compound	symmetry	case	method	remark	result	observed
monoclinic barium carbonate	-	under an applied pressure of 12 GPa	DFT-r2SCAN	-	total (electronic + ionic) dielectric constant 8.5	BaCO3 (Pnma) at ambient pressure: static permittivity = 8.5
HfPt<sub>3</sub>S<sub>8</sub>	#164	(0001) in-plane biaxial strain of +1.5%	r2SCAN+D3(BJ)	-	strain energy E<sub>s</sub> 5.744 meV/atom; ⟨σ<sub>∥</sub>⟩ (tension positive) 3.135 GPa	-
CuPSr	#194	fixed BaCuP cell	PBEsol+D3(BJ)	-	density of states within about 0.2 eV of the Fermi energy 0.207 states/eV per atom	-
Fe<sub>2</sub>HgY<sub>3</sub>	#123	-	DFT-PBEsol	not the ground state	theoretical bandgap 0.00 eV	-
F<sub>6</sub>NbTi	#225	-	SevenNet-l3i5 (machine-learned potential)	-	cell volume per atom 16.8 Å³ per atom	-
Hf<sub>2</sub>Se<sub>8</sub>SnZr	#156	-	HISS+SOC	-	theoretical smallest direct gap 1.924 eV	-
Sn3TaC	Pm-3m	-	DFT-HSE06	-	density of states within about 0.2 eV of the Fermi energy 0.529 states/eV per atom	-
Mg2Zn2S3Se	Pm	-	DFT-r2SCAN	-	total (electronic + ionic) dielectric constant 7.6	-
CoIn<sub>2</sub>O<sub>8</sub>Rh	#2	-	HISS	-	magnetic moment per atom 0.33 μB per atom	-
HfO<sub>8</sub>Si<sub>2</sub>Ti	#119	-	G0W0+BSE	-	binding energy of the lowest Q = 0 exciton 0.645 eV; optical gap (lowest bright exciton) 4.614 eV; refractive index at 589 nm including excitonic effects 2.100	-
Ge<sub>2</sub>HfNbTa<sub>2</sub>	#63	under an applied pressure of 10 GPa	DFT-HSE06	-	density of states within about 0.4 eV of the Fermi energy 0.303 states/eV per atom	-
Al<sub>2</sub>Ga<sub>3</sub>N<sub>4</sub>P	#160	(10-10) in-plane biaxial strain of +1%	DFT-r2SCAN	-	cell volume per atom 12.7 Å³ per atom	-
Cd<sub>5</sub>SeTe<sub>4</sub>	#44	-	DFT-HSE06	-	theoretical smallest direct gap 1.388 eV	Cd5SeTe4 (alloy, F-43m): band gap = 1.43 eV (photoluminescence)
AlGeO3	P-31m	-	DFT (LDA)	-	theoretical smallest direct gap 3.822 eV	-
C<sub>2</sub>Fe<sub>2</sub>La	#139	(001) in-plane biaxial strain of +1.5%	MACE-MPA-0 (machine-learned potential)	-	lowest q = 0 optical phonon frequency ν<sub>opt</sub> (minus sign if imaginary) 85.32 cm^-1	-
AuLaSe<sub>2</sub>	#12	-	M05-2X	-	theoretical bandgap 4.33 eV	-
Mg<sub>3</sub>Se<sub>2</sub>Te<sub>3</sub>Zn<sub>2</sub>	#160	-	DFT-r2SCAN	-	theoretical smallest direct gap 1.396 eV	-
ordered Ba$_{0.5}$Ca$_{0.5}$WO$_4$	I$\bar{4}$m2, no. 119	-	DFT-HSE06	-	D<sub>calc</sub> 5.342 g/cm³; mean nearest-neighbour (NN) spacing 1.905 angstrom; unit-cell edge length a 7.767 angstrom; c-axis length 6.937 angstrom; mean bond length between the Ca site and its 8 nearest neighbours 2.628 angstrom	-
hafnium zirconate	#7	-	DFT-PBEsol	-	cell volume per atom 11.1 Å³ per atom	-
gamma-Si3N4	Fd-3m	+1.8% shear strain between [001] and [110]	DFT (LDA)	-	strain energy E<sub>s</sub> 2.842 meV/atom; shear stress 6.154 GPa	-
Hf<sub>3</sub>La	#187	-	r2SCAN+SOC	-	formation energy from the elements 0.16 eV per atom	-
AgSi<sub>3</sub>Sr	#107	-	MACE-MPA-0 (machine-learned potential)	without LO-TO splitting	ω<sub>max</sub>(Γ) 310 cm^-1	-
BeZnSeTe	R3m	+1.5% uniaxial strain along [1-100]	DFT-PBEsol	without LO-TO splitting	ω<sub>max</sub>(Γ) 517 cm^-1	-
LiOsSnTa	#216	-	PET-OMat-S (machine-learned potential)	-	B<sub>0</sub> 177 GPa	-
Co<sub>2</sub>NiPdZr<sub>2</sub>	#12	-	DFT-PBEsol	-	cell volume per atom 14.2 Å³ per atom	-
K4Au4Se2TeS	Imm2	-	DFT-r2SCAN	-	cell volume per atom 30.7 Å³ per atom	-
Ag<sub>4</sub>Au	#71	-	MACE-MPA-0 (machine-learned potential)	-	polycrystalline shear modulus in the Voigt-Reuss-Hill approximation 26.53 GPa; Young's modulus (Voigt–Reuss–Hill average) 72.43 GPa; polycrystalline Poisson's ratio ν (Hill average) 0.365; longitudinal acoustic velocity (polycrystalline average) 3.281 km s⁻¹; S-wave velocity of the polycrystalline material 1.512 km s⁻¹; Debye temperature from elastic wave velocities 193.6 K	-
MoNb2AlC2	P3m1	-	DFT-r2SCAN	-	density of states within about 0.4 eV of the Fermi energy 0.430 states/eV per atom	-
Au3GaAlSb5	R3m	-	DFT-r2SCAN	-	cell volume per atom 29.1 Å³ per atom	-
Pd<sub>4</sub>Ta<sub>3</sub>V	#107	-	PET-OMat-S (machine-learned potential)	-	cell volume per atom 16.2 Å³ per atom	-
rhombohedral boron nitride	-	ε_[11-20] = -1%, uniaxial	r2SCAN+rVV10	-	lowest q = 0 optical phonon frequency ν<sub>opt</sub> (minus sign if imaginary) 759.9 cm^-1; mean κ<sub>lat</sub> (T = 300 K) 208.9 W/m·K; κ<sub>ph</sub>(300 K) perpendicular to the c axis 308.9 W/m·K; average lattice thermal conductivity of the isotopically pure crystal at room temperature 270.6 W/m·K	unstrained BN (cubic, F-43m): thermal conductivity = 6 W/(cm K) (polycrystal); unstrained BN (hexagonal, P63/mmc): thermal conductivity = 585 W/(m K) (in the basal plane, bulk, boron-10 isotopically enriched)
Na2Rh	Fm-3m	at 3 GPa	DFT-HSE06	doubtful: a missing or small moment may come from starting with too little spin, or none	density of states within about 0.2 eV of the Fermi energy 0.317 states/eV per atom; largest atomic spin magnetic moment 0.009 Bohr magnetons	-